First-principles data

| formula | space group | experiment | theory | atomic volume [Å³ per atom] |
|---|---|---|---|---|
| ordered Cd0.6Zn0.4Se0.2Te0.5S0.3 | Pm, monoclinic | - | GGA-PBEsol | 27.5 |
| Zr3MoZn2 | Cmmm, orthorhombic | - | r²SCAN | 18.5 |
| BaFe2H6 | P6/mmm | - | GGA-PBEsol | 9.8 |
| Pt3Pd7 | C2/m, monoclinic | - | EAM (force field) | 14.6 |
| HfPdSi | P-62m | HfPdSi (Pnma): volume 16.05 Å³/atom (diffraction) | PET-OMat-S (machine-learned potential) | 16.4 |
| Au2MgGeS3Se | Cm, monoclinic | - | PET-MAD-S 1.6 (machine-learned potential) | 22.7 |
| Sn6GaBi | P4/mmm, tetragonal | - | GGA-PBEsol | 26.0 |
| CuInTe2 | I-42d | volume 29.33 Å³/atom (diffraction) | r²SCAN | 30.3 |
| ZnSe | P42/mnm, tetragonal | ZnSe (F-43m): volume 22.55 Å³/atom (diffraction) | Stillinger-Weber (force field) | 25.2 |
| Pt2GeSi2 | P21/m, monoclinic | - | r²SCAN | 17.1 |
| ScRu2CP | Cmcm, orthorhombic | - | r²SCAN | 13.8 |
| perovskite ScVO3 | - | - | GGA-PBEsol | 9.9 |
| ScIrRuAs2 | F222, orthorhombic | - | r²SCAN | 16.8 |
| Y3Sb2Se | P-3m1, trigonal | - | GGA-PBEsol | 26.8 |
| CsPbI3 | Cmcm, orthorhombic | CsPbI3 (Pnma): volume 44.39 Å³/atom (293 K, diffraction) | r²SCAN | 47.0 |
| In3Au6Bi2Sb | Cm, monoclinic | - | SevenNet-l3i5 (machine-learned potential) | 24.7 |
| C15 NbCr2 | - | volume 14.13 Å³/atom (diffraction) | r²SCAN | 13.8 |
| Cs2AgCoI6 | P-3m1 | - | r²SCAN | 40.4 |
| CdZn2Se3 | P31m, trigonal | - | PET-OMAD-S (machine-learned potential) | 24.2 |
| NbS2Br2 | C2/m | - | HSE06+D3 | 24.7 |
| Al3GaPAs3 | Cm | - | GGA-PBEsol | 22.2 |
| V2NiCu | P4/mmm, tetragonal | - | r2SCAN+rVV10 | 11.8 |
| ordered MnAu5Al0.5In0.5 | I4/mmm, tetragonal | - | MACE-MPA-0 (machine-learned potential) | 19.1 |
| Rh3Ga | Pm-3m, cubic | - | PET-OMat-S (machine-learned potential) | 14.2 |